Calculated properties

Q: What does optB86b-vdW give for Sn8IF31 (P4mm, #99)?
A: The calculated E_g is 1.08 eV.

Q: What does DD-r2SCANH with spin-orbit coupling give for RbAgCl2 (R-3m, #166)?
A: The calculated E_g is 7.39 eV.

Task: estimate the DFT-HSE06 result for CsKMg2Cl6 (P-6m2, #187).
Answer: calculated E_g 6.53 eV

Q: What does DFT-r2SCAN give for ThPt2 (Fd-3m)?
A: The calculated E_g is 0.00 eV.
In the lab, ThPt2 (I4/mmm) shows a band gap of 0 eV (metallic, no gap).

Task: estimate the DFT-r2SCAN result for ThPd3Al2 (P6/mmm, #191).
Answer: calculated E_g 0.00 eV

Task: estimate the r2SCAN+U result for Sr2NiMnO6 (Fm-3m).
Answer: calculated E_g 0.00 eV

Q: What does DFT-HSE06 give for BeAl2O4 (Fd-3m)?
A: The calculated E_g is 8.64 eV.
In experiments on BeAl2O4 (Pnma), the band gap is 9.0 eV (approximate value).

Task: estimate the r2SCAN+rVV10 result for K2YbI2Br2 (Pbam) (no spin).
Answer: calculated E_g 0.59 eV

Q: What does DFT-r2SCAN give for CsAuF6 (F-43m)?
A: The calculated E_g is 3.06 eV.

Q: What does DFT-HSE06 give for fluorite-type mercuric fluoride?
A: The calculated E_g is 2.90 eV.

Task: estimate the DFT-r2SCAN result for calcium magnesium nitride (CaMg2N2) (P-3m1, #164).
Answer: calculated E_g 2.77 eV
In experiments on it, the band gap is 3.25 eV (powder, optical reflectance).

Task: estimate the DFT-HSE06 result for Hf2IBr6 (P-1, #2).
Answer: calculated E_g 1.20 eV

Task: estimate the DFT-r2SCAN result for orthorhombic lanthanum tantalate.
Answer: calculated E_g 3.86 eV

Q: What does DD-r2SCANH with spin-orbit coupling give for CsBi2F7 (Immm)?
A: The calculated E_g is 5.79 eV.

Task: estimate the DFT-r2SCAN result for YTa6Ru3 (P4/mmm).
Answer: calculated E_g 0.00 eV

Q: What does DFT-HSE06 give for CuBS2 (Pna2_1, #33)?
A: The calculated E_g is 3.31 eV.
When CuBS2 (I-42d) is measured, the optical gap is 3.61 eV (at an unstated temperature, by diffuse reflectance, on a powder).

Q: What does evGW0 give for Ga2TiO5 (Cmcm, #63)?
A: The calculated E_g is 5.72 eV.

Q: What does DFT-r2SCAN give for ErCu2Ga2 (I4/mmm) (remark: 4f levels left out)?
A: The calculated E_g is 0.00 eV.

Q: What does DFT-HSE06 give for BaIn2SiTe6 (I422, #97)?
A: The calculated E_g is 1.41 eV.

Task: estimate the DFT-r2SCAN result for Zr3Mn3BAs2 (P-62m).
Answer: calculated E_g 0.00 eV

Q: What does DFT-HSE06 give for tetragonal CsPb2Cl5?
A: The calculated E_g is 4.79 eV.
Measurements on CsPb2Cl5 (I4/mcm) find an optical gap of 4.27 eV (from a direct Tauc plot, at an unstated temperature, by optical absorption, on a thin single-crystal plate).

Task: estimate the DFT-HSE06 result for NaSi2N3 (Cmc2_1, #36).
Answer: calculated E_g 5.76 eV

Q: What does DFT-r2SCAN give for ThPt3B (P4mm, #99)?
A: The calculated E_g is 0.00 eV.

Q: What does DD-r2SCANH with spin-orbit coupling give for BaBr2·2H2O (I4mm, #107)?
A: The calculated E_g is 7.47 eV.